According to vdW-DF-cx, PbLaFeSnO$_6$ (Pc, no. 7) (remark: not the ground state) has a net magnetic moment μ of 0.50 μ_B/atom.
At the LAK level, H$_4$Hg$_2$N$_2$BrCl (Pmm2, no. 25) ((001) plane strained biaxially by +1.2%) shows an electron band mass of 0.49 m₀.
According to GGA-PBEsol, Cd$_3$Sn$_2$Se$_2$Te$_3$ (C2/m, no. 12) has a lowest zone-center optical phonon frequency (negative if imaginary) of 17.35 cm⁻¹.
According to optB88-vdW, simple cubic Si (biaxially strained by +2.25% in the (001) plane, cell otherwise fixed) has an average DOS within approximately ±0.2 eV of the Fermi level of 0.472 states/eV per atom and an average Fermi velocity of 12.62 10⁵ m/s.
According to LAK, Mg$_3$Pt$_3$Ga$_2$ (Immm, no. 71) (remark: doubtful: it includes the strain energy of another functional's geometry) has an enthalpy of formation of -0.70 eV/atom.
According to GGA-PBEsol, Co$_4$Pd$_3$Ni$_3$ (P3m1, no. 156) (uniaxial strain ∥ [11-20]: -2%) has an atomic volume of 11.8 Å³ per atom.
According to SCAN, KVSe$_2$O$_8$ (C2/m, no. 12) (remark: doubtful: it includes the strain energy of another functional's geometry) has an enthalpy of formation of -1.43 eV/atom.
At the GGA-PBEsol level, MnP-type RuP (at a pressure of 8 GPa) shows an average DOS within approximately ±0.2 eV of the Fermi level of 0.499 states/eV per atom.
At the rSCAN level, Mg$_2$KAlTe$_4$ (I-42m, no. 121) (remark: doubtful) shows a m$_h$* (harmonic average over directions) of 1.746 m₀.
At the HSE level, CaCO$_3$ (Pmmn, no. 59) (in the SrCO$_3$ lattice) (remark: doubtful) shows an electron band mass of 2.15 m₀.
At the rev-vdW-DF2 level, C$_6$H$_{12}$N$_2$PdS$_4$ (P-1, no. 2) (at a pressure of 4.5 GPa) shows a computed energy band gap of 1.94 eV.
At the GGA-PBEsol level, Hf$_5$ZrO$_3$ (R3, no. 146) shows a C33 of 316.7 GPa, a C44 of 112.4 GPa, a VRH Poisson's ratio of 0.264, a longitudinal wave speed c$_L$ in a polycrystal of 5.094 km/s, a transverse sound velocity v$_t$ of the polycrystalline aggregate of 2.885 km/s and a Debye temperature (elastic) of 386.0 K.
At the evGW0@PBEsol level, Rb$_2$MgIBr$_3$ (Immm, no. 71) (at a pressure of 1.5 GPa) shows a computed energy band gap of 5.87 eV.
At the PBEsol+SOC level, hexagonal NaPuCO5 (P63/mmc) shows a largest on-site spin moment of 2.973 μB and a maximum absolute site-resolved orbital moment m$_{orb}$ of 2.135 μB.
At the evGW@r2SCAN level, C6H10O3 (P32) (at 6 GPa) shows a computed minimum direct energy gap of 8.581 eV.
According to r²SCAN, Ni2AgCuSn4 (P-3m1) has a B$_0$ of 99 GPa.
At the r2SCAN+SOC level, TiNb$_{11}$ (Cmmm, no. 65) (uniaxial strain ∥ [100]: -2%) shows an average DOS within approximately ±0.4 eV of the Fermi level of 1.399 states/eV per atom.
According to EAM (force field), AgCu$_7$ (Fm-3m, no. 225) has a longitudinal wave speed c$_L$ in a polycrystal of 3.942 km/s, a transverse sound velocity v$_t$ of the polycrystalline aggregate of 1.519 km/s and a Debye temperature (elastic) of 220.0 K.
According to PBEsol+D3, ordered In$_{0.125}$Ga$_{0.875}$Se$_{0.875}$S$_{0.125}$ (P3m1, no. 156) (at a pressure of 1.5 GPa) has a m$_h$* (harmonic average over directions) of 0.217 m₀.
At the r²SCAN level, FePtBi6 (C2/m) shows an average first-shell bond length around the Bi site of 2.895 angstrom.
According to r²SCAN, WV$_4$ (I4/m, no. 87) (in the WCr$_4$ lattice) has a mean distance to the closest neighbouring atom of 2.497 angstrom and an average distance from the V site to its 14 nearest neighbors of 2.682 angstrom.
According to PET-OMat-S (machine-learned potential), ZrNi2Ge3 (I4/mmm) has a B$_0$ of 130 GPa.
At the GFN1-xTB (tight binding) level, ordered Sn$_{0.5}$Ge$_{0.5}$ (P6$_3$mc, no. 186) shows a VRH shear modulus G of 23.97 GPa, an E$_{VRH}$ of 64.03 GPa, a VRH Poisson's ratio of 0.336, a Vickers hardness (empirical model) of 3.619 GPa, a longitudinal wave speed c$_L$ in a polycrystal of 4.152 km/s and a transverse sound velocity v$_t$ of the polycrystalline aggregate of 2.065 km/s.
At the GGA-PBEsol level, ordered Hf$_{0.5}$Zr$_{0.5}$Fe$_2$ (P-3m1, no. 164) (remark: without LO-TO splitting) shows a highest optical phonon frequency at Γ of 341 cm⁻¹.
According to TM, K$_2$NaZnF$_6$ (I4/m, no. 87) (remark: doubtful) has an average DOS within approximately ±0.2 eV of the Fermi level of 0.833 states/eV per atom.
According to r²SCAN, C$_{13}$H$_{11}$Br$_2$N$_2$Sb (Cm, no. 8) (at a pressure of 2 GPa) (remark: doubtful: two programs disagree under PBEsol) has a lattice parameter a of 7.447 angstrom, a b lattice parameter of 16.41 angstrom and a relative volume variation of -15.16 %. Measurements on C13H11Br2N2Sb (Cm) find a = 7.781, b = 16.546, c = 5.573 Å (single crystal, 120 K, single-crystal X-ray diffraction, on the paper's own axes).
According to MS0, Ti4CN3 (Cmmm) has an atomic volume of 9.7 Å³ per atom.
According to r2SCAN0, InSb$_3$S$_3$Te$_3$ (Pm, no. 6) (in the BiSb$_3$S$_3$Te$_3$ lattice) has a computed minimum direct energy gap of 1.499 eV.
According to DFT-LDA, Co$_4$Cu (I4/m, no. 87) (in the Ir$_4$Cu lattice) has a net magnetic moment μ of 1.39 μ_B/atom.
According to PET-OMat-S (machine-learned potential), θ-TaN (under +6.75% shear between [1-100] and [11-20]) has a ΔE vs. the undeformed cell of 34.79 meV per atom and a shearing stress of 15.01 GPa.
According to HSE, TlNiAlF$_6$ (P312, no. 149) ((0001) plane strained biaxially by +2.4%) has an out-of-plane strain normal to (0001) of -2.299 %.
According to OFR2, NbPt4S6Se4 (P3m1) (remark: doubtful: it includes the strain energy of another functional's geometry) has an enthalpy of formation of -0.56 eV/atom.